Calculated properties

PET-OMAD-S (machine-learned potential) gives TaNb₂Au₆Pb₃ in Cmmm (on the lattice of TaNb2Au6Ga3) (remark: without LO-TO splitting) a highest zone-center phonon frequency of 252 cm-1.
DFT-PBEsol predicts that Ru₂NiPtO₈ in Immm (remark: without LO-TO splitting) has a highest zone-center phonon frequency of 738 cm-1.
rev-vdW-DF2 gives MgTe in F-43m (remark: without LO-TO splitting) a highest zone-center phonon frequency of 233 cm-1. When MgTe (phase not stated) is measured, the zone-centre TO phonon is 235 cm⁻¹ (300 K, Raman spectroscopy).
DFT-PBEsol predicts that TaV2MoO6 in R3 (at 7.5 GPa) (remark: doubtful: it relaxed to a cell whose proportions differ from the given one's by over 8%; without LO-TO splitting) has a highest zone-center phonon frequency of 692 cm-1.
DFT-PBEsol gives Ca₂HfS₄ in I4/mmm (remark: without LO-TO splitting) a highest zone-center phonon frequency of 415 cm-1.
PET-OMAD-S (machine-learned potential) gives Sn₄CGe₃ in Amm2 (remark: without LO-TO splitting) a highest zone-center phonon frequency of 470 cm-1.
DFT (LDA) predicts that LiMoOsAl in F4̄3m (remark: without LO-TO splitting) has a highest zone-center phonon frequency of 478 cm-1.
MACE-MPA-0 (machine-learned potential) gives Y₂Sc₂O in P4/mmm (remark: without LO-TO splitting) a highest zone-center phonon frequency of 310 cm-1.
PET-OMAD-S (machine-learned potential) predicts that Sc₃CuAl₃Ge₂ in P6̄2m (remark: without LO-TO splitting) has a highest zone-center phonon frequency of 349 cm-1.
r²SCAN+D3(BJ) gives BiInO₂S in P4mm (on the lattice of BiGaO2S) (remark: without LO-TO splitting) a highest zone-center phonon frequency of 651 cm-1.
DFT-r2SCAN predicts that barium diazenide (BaN₂) in I4/mmm (remark: without LO-TO splitting) has a highest zone-center phonon frequency of 1607 cm-1.
DFT-r2SCAN gives Zr₃NiO in Cmcm (+0.75% biaxial strain in the (010) plane) (remark: without LO-TO splitting) a highest zone-center phonon frequency of 415 cm-1.
DFT-PBEsol gives BaMg₂P₂O₈ in P3̄ (remark: without LO-TO splitting) a highest zone-center phonon frequency of 1157 cm-1.
DFT-PBEsol gives Ce₃YO in Pm3̄m (at 0.5 GPa) (remark: without LO-TO splitting) a highest zone-center phonon frequency of 381 cm-1.
DFT-HSE06 gives Ba₂RuGaO₆ in Fm3̄m (remark: not the ground state; without LO-TO splitting) a highest zone-center phonon frequency of 758 cm-1.
SevenNet-0 (machine-learned potential) predicts that TiIrGe in P6̄m2 (remark: without LO-TO splitting) has a highest zone-center phonon frequency of 203 cm-1.
DFT-PBEsol gives In₃Se₂S₂ in C2/m (-4.5% biaxial strain in the (001) plane) (remark: without LO-TO splitting) a highest zone-center phonon frequency of 262 cm-1.
r²SCAN+D3(BJ) gives ZrSSe in P2₁/m (+1.5% biaxial strain in the (100) plane, other dimensions held) (remark: without LO-TO splitting) a highest zone-center phonon frequency of 309 cm-1.
DFT-HSE06 predicts that CsGaCdBr₆ in P312 (on the lattice of CsScCdBr6) (remark: without LO-TO splitting) has a highest zone-center phonon frequency of 192 cm-1.
HSE06+D3 gives orthorhombic silicon(IV) sulfide (remark: without LO-TO splitting) a highest zone-center phonon frequency of 637 cm-1. As measured, it has a highest zone-centre phonon of 630 cm⁻¹ (bulk chain structure of edge-sharing tetrahedra, Raman).
PET-OMAD-S (machine-learned potential) gives MgCdHgS₃ in P4̄m2 (remark: without LO-TO splitting) a highest zone-center phonon frequency of 367 cm-1.
DFT-PBEsol gives K₃Ta₂BiO₉ in P3̄m1 (+1.5% biaxial strain in the (0001) plane) (remark: without LO-TO splitting) a highest zone-center phonon frequency of 842 cm-1.
HSEsol gives La₃Ga₂ in I4/mmm (-1.5% biaxial strain in the (001) plane) (remark: doubtful: it relaxed to a cell whose proportions differ from the given one's by over 8%; without LO-TO splitting) a highest zone-center phonon frequency of 125 cm-1.
rVV10 gives manganese disilicide (MnSi₂) in P4/mmm (remark: without LO-TO splitting) a highest zone-center phonon frequency of 479 cm-1.
DFT-PBEsol gives MgZn₂F₆ in P3̄1m (at 8 GPa) (remark: without LO-TO splitting) a highest zone-center phonon frequency of 518 cm-1.
DFT-PBEsol gives In5GaP6 in C222 (remark: without LO-TO splitting) a highest zone-center phonon frequency of 343 cm-1.
DFT-PBEsol gives NiSiP2 in P-4m2 (remark: without LO-TO splitting) a highest zone-center phonon frequency of 524 cm-1.
DFT (LDA) gives elemental phosphorus (P) in R3̄m (at 2 GPa) (remark: without LO-TO splitting) a highest zone-center phonon frequency of 576 cm-1. In the lab, P (orthorhombic A17 black phosphorus, Cmce) at ambient pressure shows a highest zone-centre phonon of 467 cm⁻¹ (Raman).
DFT-HSE06 predicts that PbCdSnS₃ in P3m1 (+1.5% biaxial strain in the (0001) plane, other dimensions held) (remark: without LO-TO splitting) has a highest zone-center phonon frequency of 241 cm-1.
PET-OMAD-S (machine-learned potential) gives SrRu₂O₆ in P3̄1m (+0.75% shear strain between [1-100] and [0001]) (remark: without LO-TO splitting) a highest zone-center phonon frequency of 719 cm-1. Experimentally, unstrained SrRu2O6 (layered hexagonal, Ru honeycomb, P-31m) has a highest zone-centre phonon of 632.5 cm⁻¹ (powder, 300 K, polarized Raman).
DFT-HSE06 gives Au2ZnSiS4 in Pmn21 (-1.2% biaxial strain in the (001) plane) (remark: without LO-TO splitting) a highest zone-center phonon frequency of 526 cm-1.
DFT-r2SCAN gives YRhCoP2 in I-4m2 (on the lattice of CaRhCoP2) (remark: without LO-TO splitting) a highest zone-center phonon frequency of 390 cm-1.